When NaOsO3 in Pnma is calculated with HSE, the spin moment at the Os site is 1.23 μB. In the lab, it shows an ordered moment of 1 μB (perovskite, for Os). When monoclinic ZnAs₂ (structure relaxed at the r²SCAN level) is calculated with HSE06 with spin-orbit coupling, the calculated smallest valence-to-conduction band separation at the same k-point is 0.90 eV. Experiment gives it a band gap of 1.05 eV (monoclinic, exciton optical spectroscopy). When C14 ScMn2 in P63/mmc is calculated with BEEF-vdW, the spin moment at the Mn site is 2.05 μB. When ScSmO₃ in Pnma is calculated with r2SCANh, the cell parameter a is 5.762 Å, the cell length b is 7.953 Å and the lattice parameter c is 5.506 Å. In experiments on it, a = 5.759, b = 7.963, c = 5.528 Å (orthorhombic perovskite, Pnma setting, powder X-ray diffraction, on the paper's own axes). We ran LAK on 1T-TiTe₂ in P3̄m1 and found that its total magnetic moment per atom is 0.0 μ_B/atom. When honeycomb IrNa₂O₃ is calculated with revTPSS (remark: the same as without the splitting, since it is a metal in revTPSS), the top Γ-point phonon frequency ν_max with the long-range dipole-dipole (LO-TO) correction is 545 cm⁻¹. We ran r2SCAN+rVV10 on Fe₂YbO₄ in R3̄m and found that its atomization energy per atom is 5.64 eV per atom. When Al₃Pd₂Sm in P6/mmm is calculated with HSEsol, the cell parameter a is 5.387 Å and the lattice parameter c is 4.161 Å. Measurements on it find a = 5.413, c = 4.2 Å (diffraction). When EuBiW2O9 in Pnma is calculated with revPBE, the calculated E_g is 0.0 eV. When tetragonal FeTe in P4/nmm is calculated with RPBE, the spin moment at the Fe site is 2.61 μB. In experiments on it, the ordered moment is 2.3 μB (for Fe, approximate). We ran r2SCAN+D4 on Sr(N3)2 in Fddd and found that its cell parameter a is 6.120 Å, its cell length b is 11.584 Å and its lattice parameter c is 11.802 Å. In the lab, it shows a = 6.12, b = 11.546, c = 11.826 Å (single crystal, single-crystal X-ray diffraction, on the paper's own axes). When SnZnLi₂Se₄ in Pc is calculated with BEEF-vdW, the heat of formation is -0.8 eV per atom. We ran B3LYP on Hf2SnC MAX phase in P63/mmc and found that its volume is 18 Å³/atom. When α-MnS is calculated with GGA-PBE, the volume is 17 Å³/atom. Experiment gives it a volume of 17.82 Å³/atom (diffraction). When CdTm₂S₄ in Fd3̄m is calculated with optB86b-vdW, the heat of formation is -1.8 eV per atom. When bismuthinite (Bi₂S₃) is calculated with GGA-PBE, the ε_s is 63. In the lab, it shows a static permittivity of 100 (single crystal). When rock-salt MgS is calculated with r2SCAN+D3, the single-crystal elastic constant C33 is 162 GPa, the single-crystal elastic constant C44 is 61.5 GPa and the single-crystal elastic constant C66 is 61.5 GPa. When Sn₂RbBr₅ in I4/mcm (lattice parameters and atomic positions from r2SCAN+rVV10) is calculated with an optimally tuned hybrid with spin-orbit coupling, the calculated E_g is 3.8 eV. Experimentally, Sn2RbBr5 (I4/mcm) has an optical gap of 3.2 eV (powder, optical spectroscopy). When Fe₃Y in R3̄m is calculated with r²SCAN, the total magnetic moment per atom is 1.6 μ_B/atom. In the lab, it shows a net moment of 1.22 μB/atom (at a low temperature). We ran DFT-LDA on orthorhombic GaLaO₃ in Pnma and found that its cell parameter a is 5.431 Å, its cell length b is 7.681 Å and its lattice parameter c is 5.458 Å. In the lab, it shows a = 5.493 Å (powder XRD, on the paper's own axes). We ran PBE+D3 on carlinite (Tl₂S) and found that its heat of formation is -0.3 eV per atom. As measured, Tl2S (anti-CdI2 type) has a formation enthalpy of -97 kJ/mol. We ran mBJ on α-Li₃N (structure relaxed at the r²SCAN level) and found that its calculated smallest valence-to-conduction band separation at the same k-point is 2.53 eV. We ran HSE on francisite (BiCu₃O₈Se₂Cl) and found that its heat of formation is -0.9 eV per atom. When Ca₂N in R3̄m is calculated with BEEF-vdW, the shear modulus of a randomly oriented polycrystal is 15.1 GPa, the E (polycrystalline average) is 39.6 GPa, the orientation-averaged Poisson's ratio is 0.309, the single-crystal elastic constant C11 is 99.1 GPa, the single-crystal elastic constant C12 is 27.7 GPa and the single-crystal elastic constant C13 is 5.7 GPa. We ran r²SCAN on Ba₃GeS₅ in Pnma and found that its heat of formation is -1.9 eV per atom. We ran BLYP on Re2P in Pnma and found that its compression modulus is 249 GPa. Experimentally, Re2P (Pnma) has a bulk modulus of 304 GPa (powder). We ran r2SCANh on B2 PtSc and found that its cell parameter a is 3.281 Å. In the lab, it shows a = 3.27 Å (CsCl type). We ran r2SCAN0 on rutile OsO₂ and found that its cell parameter a is 4.484 Å and its lattice parameter c is 3.173 Å. Experiment gives it a = 4.51, c = 3.19 Å (tetragonal). We ran vdW-DF-cx on LiNiPO4 in Pnma and found that its spin moment at the Ni site is 1.53 μB. Measurements on it find an ordered moment of 2.2 μB (olivine, for Ni). When Tl₂Te₃ in Cc is calculated with rev-vdW-DF2, the calculated E_g is 0.3 eV. Experimentally, Tl2Te3 (C2/c) has a band gap of 0.7 eV. When tetragonal LaC₂ is calculated with r²SCAN, the heat of formation is -0.3 eV per atom. When it is measured, the formation enthalpy is -17 kcal/mol (298 K). We ran PET-OMATPES (a learned potential that was trained on r2SCAN), at its own relaxed structure and not DFT's on HgSO₄ in Pmn2₁ and found that its heat of formation is -1.1 eV per atom. As measured, it has a formation enthalpy of -704.17 kJ/mol (298 K).